Simulation summary

| compound | symmetry | case | functional | remark | result | experiment |
|---|---|---|---|---|---|---|
| Ge3Sn3C2 | R3m, No. 160 | - | DFT (r2SCAN) | - | volume 20 Å³ per atom | - |
| aluminium diboride (AlB2) | P6/mmm, No. 191 | ε_[11-20] = +2.4%, uniaxial | SG4 | doubtful; without LO-TO splitting | highest zone-center phonon frequency 977 cm⁻¹ | unstrained AlB2 (hexagonal AlB2-type, P6/mmm): highest zone-centre phonon = 980 cm⁻¹ (Raman scattering) |
| AgNi4Sb | C2/m, No. 12 | - | hybrid DFT (HSE06) | without LO-TO splitting | highest zone-center phonon frequency 240 cm⁻¹ | - |
| TiRuRh2 | P4/mmm | - | MACE-MPA-0 (machine-learned potential) | - | bulk modulus 227 GPa | - |